Task: estimate the DFT-PBEsol result for M'-LuTaO4 (space group P2/c) (-1% uniaxial strain along [010]).
Answer: lattice constant a 5.068 Å, lattice constant b 5.331 Å, lattice constant c 5.244 Å, density 9.908 g/cm³, mean distance to the nearest neighbour 1.972 Å and shortest distance from Lu to its first shell of neighbours 2.248 Å
In the lab, LuTaO4 (M'-type fergusonite, P2/a, P2/c) shows a = 5.237, b = 5.424, c = 5.058 Å (ceramic, P2/a setting, powder XRD, on the paper's own axes). In the lab, unstrained LuTaO4 (phase not stated) shows a density of 9.75 g/cm³.

Q: What does DFT-r2SCAN give for SnSiO4 (space group P2) (-1% uniaxial strain along [010])?
A: The energy relative to the unstrained cell is 0.271 meV/atom and the uniaxial stress, positive in tension is -0.319 GPa.

Task: estimate the GFN1-xTB (tight binding) result for monoclinic In8P7As (space group Cm, #8) (-3% biaxial strain in the (010) plane).
Answer: volume 26 Å³ per atom

Task: estimate the DFT-PBEsol result for tetragonal CsSnClIBr (space group P4/mmm, #123) (+2.4% uniaxial strain along [100], other dimensions held).
Answer: theoretical smallest direct gap 0.208 eV

Task: estimate the DFT-PBE result for hexagonal Zr3O (space group P6_322, #182) (+1% biaxial strain in the (10-10) plane) (remark: doubtful: the average over energy may be far from the value at the Fermi level itself, and can even change the other way).
Answer: density of states within about 0.2 eV of the Fermi level 0.715 states/eV per atom

Task: estimate the DFT-PBEsol result for B2 ruthenium monoaluminide (+2% biaxial strain in the (001) plane, other dimensions held).
Answer: density of states within about 0.2 eV of the Fermi level 0.832 states/eV per atom, mean Fermi velocity 5.343 10⁵ m/s, energy relative to the unstrained cell 15.05 meV/atom and mean in-plane stress, positive in tension 8.932 GPa

Task: estimate the DFT-PBE result for LaYAl2O6 (space group I-42m) (-3% biaxial strain in the (001) plane) (remark: doubtful).
Answer: hole mass (harmonic mean over directions) 0.956 m_e

Q: What does DFT-PBE give for trigonal PtZnGe2 (space group P-3m1, #164)?
A: The density of states within about 0.2 eV of the Fermi level is 0.421 states/eV per atom, the mean Fermi velocity is 7.499 10⁵ m/s, the shear modulus (Hill average) is 26.00 GPa, the Young's modulus (Hill average) is 70.53 GPa, the elastic constant C11 is 108.3 GPa and the elastic constant C12 is 73.67 GPa.